{"formula": "CsKInBi", "sg": "R3m, no. 160", "case": "under 1 GPa", "xc": "BLYP", "hole mass (harmonic mean over directions) [m_e]": 0.672}
{"formula": "VPt₄Se₁₀", "sg": "C2/m, no. 12", "xc": "r2SCAN+rVV10", "density of states within about 0.4 eV of the Fermi level [states/eV per atom]": 0.270, "spin polarisation near the Fermi level [%]": 40.92, "largest spin moment on one atom [μB]": 1.672}
{"formula": "Mg2Cu3SbO6", "sg": "R-3c", "xc": "DFT-PBEsol", "energy of formation [eV/atom]": -1.56}
{"formula": "VTi₅ZrN₇", "sg": "R3m, no. 160", "xc": "DFT (r2SCAN)", "density of states within about 0.4 eV of the Fermi level [states/eV per atom]": 0.444}
{"formula": "HfCu₄Cd", "sg": "F-43m, no. 216", "xc": "DFT (r2SCAN)", "energy of formation [eV/atom]": -0.15}
{"formula": "H₂TeNF₅", "sg": "P2₁, no. 4", "case": "under 1.5 GPa", "xc": "QSGW", "calculated smallest direct gap [eV]": 7.652}
{"formula": "K₂PdTe₂", "sg": "Cmc2₁, no. 36", "xc": "DFT (LDA)", "remark": "doubtful: it includes the strain energy of another functional's geometry", "energy of formation [eV/atom]": -0.78}
{"formula": "OsGaO₄", "sg": "P2₁/c, no. 14", "case": "(100)-plane biaxial strain: +0.5%", "xc": "vdW-DF-cx", "density of states within about 0.4 eV of the Fermi level [states/eV per atom]": 0.553}
{"formula": "Sn3Si", "sg": "I-42d", "xc": "hybrid DFT (HSE06)", "density of states within about 0.2 eV of the Fermi level [states/eV per atom]": 0.407}
{"formula": "CeRuSbO", "sg": "P4/nmm, no. 129", "xc": "r2SCAN+SOC", "net moment [μB/atom]": 0.20}
{"formula": "Mg₂CoAs₂O₈", "sg": "P-1, no. 2", "xc": "DFT (r2SCAN)", "remark": "doubtful: it includes the strain energy of another functional's geometry", "energy of formation [eV/atom]": -1.94}
{"formula": "C₆HF₅O", "sg": "Cc, no. 9", "case": "-2% uniaxial deformation along [100]", "experimental value": "unstrained C6HF5O (Cc): volume = 12.02 Å³/atom (292 K, diffraction)", "xc": "r2SCAN+D3(BJ)", "volume [Å³/atom]": 11.0}
{"formula": "ZrRuCoGe", "sg": "P-43m, no. 215", "xc": "MACE-MPA-0 (machine-learned potential)", "shear modulus (Hill average) [GPa]": 59.22, "Young's modulus (Hill average) [GPa]": 162.2, "highest zone-centre vibration of the computed cell [cm⁻¹]": 252.9, "energy relative to the F-43m order [meV/atom]": -28.94, "Poisson's ratio (Hill average)": 0.370, "longitudinal speed of sound in a polycrystal [km/s]": 5.589}
{"formula": "Xe (xenon)", "sg": "P6₃/mmc, no. 194", "case": "under 8 GPa", "xc": "rVV10", "volume [Å³/atom]": 36.8}
{"formula": "Zr3In2Ga", "sg": "P4/mmm", "case": "-0.75% uniaxial strain along [100]", "xc": "PET-OMat-S (machine-learned potential)", "energy relative to the unstrained cell [meV/atom]": 0.433, "uniaxial stress, positive in tension [GPa]": -0.885}
{"formula": "MgTa₂S₄", "sg": "Imm2, no. 44", "case": "under 4 GPa", "xc": "DFT (r2SCAN)", "shear modulus (Hill average) [GPa]": 33.11, "Young's modulus (Hill average) [GPa]": 90.79, "Poisson's ratio (Hill average)": 0.371, "longitudinal speed of sound in a polycrystal [km/s]": 4.832, "transverse speed of sound in a polycrystal [km/s]": 2.188}